Simulation summary

WLiSe₂ [P-1, #2] was studied in r²SCAN, where its crystal density equals 8.18 g/cc, its formation energy ΔEcp relative to the most competing phases equals 131 meV atom⁻¹ and its atomisation energy per atom equals 4.40 eV per atom.
Ir₃Fe₂V [C2/m, #12] was studied in r²SCAN, where its V/N equals 13.4 Å^3/atom.
Within r²SCAN+rVV10, CuTe₂I [P2₁/c, #14] is found to have a V/N of 31.4 Å^3/atom. As measured, CuTe2I (P21/c) has a volume of 30.99 Å³/atom (diffraction).
Within r²SCAN+U, WGaTbO₆ [P2₁, #4] (no spin) is found to have a crystal density of 7.82 g/cc.
orthorhombic aluminum tungstate was studied in HSE06, where its magnetic moment equals 0.00 Bohr magnetons per atom.
Within r²SCAN, FeW₃Hf₂ [P6₃/mmc, #194] is found to have a largest local moment of 2.41 Bohr magnetons, a magnetic polarization J of 0.00 T, an absolute spin polarisation at the Fermi level of 0.0 % and an E(lowest non-FM order) − E(FM) of -29.8 meV per magnetic atom.
Within r²SCAN+U+rVV10, titanium trichloride [C2/m, #12] is found to have a crystal density of 2.64 g/cc and a formation energy ΔEcp relative to the most competing phases of -108 meV atom⁻¹. In the lab, TiCl3 (α, R-3) shows a density of 2.71 g/cm³ (X-ray diffraction).
Within r²SCAN+rVV10, Be₂CuNaO₄ [C2/m, #12] is found to have a crystal density of 3.52 g/cc, a formation energy ΔEcp relative to the most competing phases of 165 meV atom⁻¹ and an atomisation energy per atom of 4.99 eV per atom.
InZnYO₄ [R3m, #160] was studied in HSE06, where its E_form equals -2.30 eV per atom.
InNa₅S₄ [I-42d, #122] was studied in r²SCAN, where its calculated band-gap energy equals 2.26 eV.
Within GGA-PBE, AlKSe₂ [I-42d, #122] is found to have a magnetic moment of 0.00 Bohr magnetons per atom.
Within r²SCAN+U, Cr₃Ni₂Li₄O₉ [C2, #5] is found to have a crystal density of 4.80 g/cc, a formation energy ΔEcp relative to the most competing phases of 39 meV atom⁻¹ and a DOS(EF) of 0.39 per eV per atom.
Within r²SCAN, baddeleyite-type TiO2 [P21/c] is found to have an elastic bulk modulus of 186 GPa, an elastic shear modulus of 99 GPa and an E of 251 GPa. Experimentally, it has a bulk modulus of 290 GPa (powder, high-pressure X-ray diffraction). Experimentally, TiO2 (phase not stated) has a shear modulus of 112 GPa. Experimentally, TiO2 (rutile, P42/mnm) has a Young's modulus of 290 GPa.
Within HSE06, ordered Na₀.₇₅Li₀.₂₅ReO₄ [P2/m, #10] is found to have a calculated band-gap energy of 5.96 eV.
Within HSE06, PdAg₂O₂ [Cmmm, #65] is found to have a calculated smallest valence-to-conduction band separation at the same k-point of 2.27 eV and a crystal density of 5.65 g/cc.
Within r²SCAN+U+rVV10, Mn2Mo2O7F2 [Imm2] is found to have a crystal density of 4.32 g/cc and a formation energy ΔEcp relative to the most competing phases of 93 meV atom⁻¹.